* strontium ruthenium niobium oxide Sr2RuNbO6 (C2/m), +1% [010] uniaxial strain: PBEsol density of states N(E) averaged over approximately EF ± 0.2 eV 0.332 states/eV per atom, DOS spin polarization near EF -71.40 %, maximum local spin moment 0.751 μB, E_strained − E_unstrained 0.665 meV per atom, uniaxial stress (+ tensile, − compressive) 1.906 GPa
* CoFe (Pm-3m), +1% uniaxial strain along [111]: PBEsol density of states N(E) averaged over approximately EF ± 0.2 eV 0.751 states/eV per atom, DOS spin polarization near EF -64.11 %, maximum local spin moment 2.693 μB, E_strained − E_unstrained 1.092 meV per atom, uniaxial stress (+ tensile, − compressive) 3.355 GPa; vs measured: unstrained CoFe (Pm-3m): ordered moment = 2.9 μB (for Fe, ordered alloy, neutron diffraction and magnetometer)
* Ti-Ru-Ag compound TiRu2Ag (P4/mmm): PBEsol density of states N(E) averaged over approximately EF ± 0.2 eV 1.161 states/eV per atom, average Fermi velocity 3.080 10⁵ m/s
* Ta-W compound TaW (Cmmm), ε_biax = -3.6% in the (100) plane: PBE density of states N(E) averaged over approximately EF ± 0.2 eV 0.669 states/eV per atom, average Fermi velocity 6.855 10⁵ m/s, E_strained − E_unstrained 53.91 meV per atom, ⟨σ∥⟩ (tension positive) -15.27 GPa
* Fe-Co-Ni compound Fe3Co2Ni (P4/mmm), biaxially strained by -3.6% in the (001) plane, cell otherwise fixed: PBEsol density of states N(E) averaged over approximately EF ± 0.2 eV 1.036 states/eV per atom, DOS spin polarization near EF -75.45 %, maximum local spin moment 2.616 μB, E_strained − E_unstrained 46.10 meV per atom, ⟨σ∥⟩ (tension positive) -19.22 GPa
* RuCoNiSi6 (P3m1): PBE density of states N(E) averaged over approximately EF ± 0.2 eV 0.385 states/eV per atom
* Hf-Co-Cu compound HfCo2Cu (P3m1): PBEsol density of states N(E) averaged over approximately EF ± 0.2 eV 0.917 states/eV per atom, average Fermi velocity 2.723 10⁵ m/s, DOS spin polarization near EF -43.55 %, maximum local spin moment 1.704 μB
* Cu2NiPbS4 (I-4), -1.6% uniaxial strain along [001]: LDA density of states N(E) averaged over approximately EF ± 0.2 eV 0.637 states/eV per atom
* Mo-Nb-Co compound MoNbCo6 (P4/mmm): PBE density of states N(E) averaged over approximately EF ± 0.2 eV 0.911 states/eV per atom
* RhPt (P4/mmm): PBEsol+SOC density of states N(E) averaged over approximately EF ± 0.2 eV 1.569 states/eV per atom
* cubic lutetium dihydride, ε_biax = -0.5% in the (111) plane: r²SCAN density of states N(E) averaged over approximately EF ± 0.2 eV 0.181 states/eV per atom, average Fermi velocity 7.692 10⁵ m/s, E_strained − E_unstrained 0.633 meV per atom, ⟨σ∥⟩ (tension positive) -1.240 GPa
* SnMg3Se2Te2 (Pmmm): PBE (remark: doubtful) density of states N(E) averaged over approximately EF ± 0.2 eV 0.089 states/eV per atom
* molybdenum titanium selenide MoTiSe4 (P-6m2): PBE+SOC density of states N(E) averaged over approximately EF ± 0.2 eV 0.232 states/eV per atom
* Hg2Cd (I4/mmm): LDA density of states N(E) averaged over approximately EF ± 0.2 eV 0.296 states/eV per atom
* Ga3InP2Sb2 (R3m): PBE density of states N(E) averaged over approximately EF ± 0.2 eV 0.043 states/eV per atom
* MgGa2O4 (magnesium gallium oxide) (I4/mmm): r²SCAN (remark: doubtful) density of states N(E) averaged over approximately EF ± 0.2 eV 0.141 states/eV per atom
* VSnS4 (Cmmm): LDA density of states N(E) averaged over approximately EF ± 0.2 eV 0.488 states/eV per atom, DOS spin polarization near EF 53.97 %, maximum local spin moment 0.877 μB
* MgGePBi (R3m), +1.6% uniaxial strain along [1-100]: PBE+D3(BJ) (remark: doubtful) density of states N(E) averaged over approximately EF ± 0.2 eV 0.383 states/eV per atom
* tin zinc telluride SnZnTe2 (R-3m), at 4 GPa: PBEsol+D3(BJ) density of states N(E) averaged over approximately EF ± 0.2 eV 0.322 states/eV per atom, average Fermi velocity 8.844 10⁵ m/s
* Ni6GeSi2 (P-62m): LAK density of states N(E) averaged over approximately EF ± 0.2 eV 0.341 states/eV per atom
* β-palladium monohydride, ε_biax = +1.6% in the (001) plane: WC density of states N(E) averaged over approximately EF ± 0.2 eV 0.237 states/eV per atom, average Fermi velocity 7.647 10⁵ m/s, E_strained − E_unstrained 1.605 meV per atom, ⟨σ∥⟩ (tension positive) 1.744 GPa
* Co2Si (dicobalt silicide) (P-62m), at 5 GPa: PBEsol density of states N(E) averaged over approximately EF ± 0.2 eV 0.896 states/eV per atom, DOS spin polarization near EF -43.91 %, maximum local spin moment 1.009 μB
* Pt-Ni-Al compound PtNi3Al4 (Pm), +3% [010] uniaxial strain: PBEsol density of states N(E) averaged over approximately EF ± 0.2 eV 0.372 states/eV per atom, E_strained − E_unstrained 7.303 meV per atom, uniaxial stress (+ tensile, − compressive) 5.939 GPa
* fcc nickel: r²SCAN density of states N(E) averaged over approximately EF ± 0.2 eV 1.285 states/eV per atom, average Fermi velocity 3.426 10⁵ m/s, DOS spin polarization near EF -77.56 %, maximum local spin moment 0.721 μB; vs measured: ordered moment = 0.62 μB (for Ni, neutron scattering)